Simulation summary

ZrSi3O8 (No. 42), -3% uniaxial strain along [001] | PET-MAD-S 1.6+D3(BJ) (machine-learned potential) | mean atomic volume 20 Å^3/atom
ScGaAl2N4 (P-42m), -1.6% biaxial strain in the (001) plane | PET-MAD-S 1.6 (machine-learned potential) | mean atomic volume 11 Å^3/atom
GaAu2Ag (No. 216) | GGA-PBEsol | mass per unit volume 14.19 g cm⁻³ | average nearest-neighbor distance ⟨d_NN⟩ 2.790 Å | lattice parameter a 6.443 Å | ⟨d⟩ from the Ga site to its 8 NNs 2.790 Å
In2Ni2Sc (No. 129) | GGA-PBE | magnetization M 0.0 μB per atom
MoSSe (No. 187), -0.8% uniaxial strain along [1-100] | GFN1-xTB (tight binding) (remark: doubtful: it relaxed to a cell whose proportions differ from the given one's by over 8%) | strain energy per atom 0.487 meV per atom | applied uniaxial stress (σ > 0 for tension) -1.042 GPa
cubic TiSrO3 (No. 221) | GGA-PBE | mean atomic volume 12 Å^3/atom [experiment: volume = 11.91 Å³/atom (diffraction)]
MoPI (P-6m2) | PW91 | density of states within about 0.2 eV of the Fermi energy 0.685 states/eV per atom
SrPbRu2O6 (I-42m) | GGA-PBE | density of states within about 0.2 eV of the Fermi energy 0.490 states/eV per atom | spin polarisation in the vicinity of the Fermi level -33.01 % | largest single-site spin moment (m_max) 1.230 μB
SnGe2TiO8 (No. 35) | PET-MAD-S 1.6 (machine-learned potential) | bulk modulus B_0 225 GPa
1T-PtSe2 | PBE+D3(BJ) | density of states within about 0.2 eV of the Fermi energy 0.239 states/eV per atom | Voigt–Reuss–Hill shear modulus 44.15 GPa | Hill-averaged Young's modulus 109.6 GPa | elastic tensor component C11 193.1 GPa | elastic tensor component C12 61.30 GPa | elastic tensor component C13 43.26 GPa
Ga2PSb (F-43m) | GGA-PBE | configurational energy (R3m ordering taken as zero) 0.315 meV per atom
AlRu2Mo (No. 225) | GGA-PBEsol | density of states within about 0.2 eV of the Fermi energy 0.912 states/eV per atom | average v_F 2.516 10⁵ m/s